compound  symmetry  case  measured  theory  remark  result
ordered GaSb₀.₂₅As₀.₇₅  P4̄3m, #215  -  -  MACE-MPA-0 (machine-learned potential)  -  shear modulus (VRH average) 27.67 GPa; aggregate Young's modulus Y (VRH) 70.84 GPa; energy relative to the composition-weighted average of GaSb and GaAs in their F4̄3m forms 21.41 meV/atom; Poisson's ratio (Hill) 0.280; empirically predicted hardness H_V 4.178 GPa; aggregate compressional wave velocity V_P 4.190 km s⁻¹
In2O3  R3m  Pb substituting for In (5-fold site), 1 in 14  undoped In2O3 (Ia-3): band gap = 2.8 eV (indirect)  GGA-PBEsol  doubtful  computed widest band gap in the vicinity of the Fermi level 0.287 eV
SrZn₂Sb₂  P3̄m1, #164  Ge substitutional on Sb (GeSb), 1 out of 12  -  r²SCAN  doubtful  density of electronic states g(E) within roughly 0.4 eV on either side of the Fermi level 0.119 states/eV per atom
Ga₆P₃Sb₂As(100) surface  C2, #5  film 12.3 angstroms in thickness  -  PBE+D3(BJ)  -  ionization energy 4.77 eV
ordered Zr₀.₅Ti₀.₅O₂(001) surface  P2/c, #13  film 7.7 angstroms in thickness  -  vdW-DF-C09  -  ionization energy 6.02 eV
ZrTa₂C₃  P3̄m1, #164  neutral vacant Ta site (VTa), 24 atoms/cell  -  GGA-PBEsol  -  average outward movement of the atoms coordinating the defect site 0.057 Å; maximum host-atom displacement 0.067 Å
Ag  -  (0001)-cut slab, with a thickness of about 10 Å  -  GGA-PBEsol  -  lattice parameter along the a axis 2.865 Å; mean nearest-neighbor separation 2.851 Å; thickness excluding van der Waals radii 6.989 Å
cubic InN  -  -  InN (P63mc): volume = 15.39 Å³/atom (diffraction)  RPBE  -  volume 16.4 A^3/atom
WC-type MoC(112̄0) surface  -  film 7.3 angstroms in thickness  -  GGA-PBE  -  surface energy per unit area 3.33 J m-2
ordered Hf₀.₂₅Zr₀.₇₅Se₂  P3̄m1, #164  -  -  MACE-MPA-0+D3(BJ) (machine-learned potential)  -  volume 24.4 A^3/atom
CdCoO₂(101̄0) surface  R3̄m, #166  film 5.3 angstroms in thickness  -  r²SCAN  doubtful: it includes the strain energy of another functional's geometry  surface energy per unit area 0.90 J m-2
ordered In₀.₅Ga₀.₅O  P3m1, #156  -  -  PBE+D3(BJ)  doubtful  density of electronic states g(E) within roughly 0.2 eV on either side of the Fermi level 0.117 states/eV per atom
W₃Si₂Ge₄  Fmm2, #42  -  -  SevenNet-l3i5 (machine-learned potential)  -  E_form -0.08 eV per atom
LiHg₃(0001) surface  P6₃/mmc, #194  film 9.6 angstroms in thickness  -  vdW-DF-cx  doubtful  density of electronic states g(E) within roughly 0.2 eV on either side of the Fermi level 0.400 states/eV per atom
SnSi2  I-4m2  (100) surface, 4.1 Å film, hydrogen-capped  -  PET-OMAD-S (machine-learned potential)  -  excess energy per unit surface area vs. the bulk and free H₂ molecules 0.222 J m-2
BaZn2Ga2  P4/nmm  (100) surface, 9.0 Å film  -  GGA-PBE  -  E_vac − E_F 3.39 eV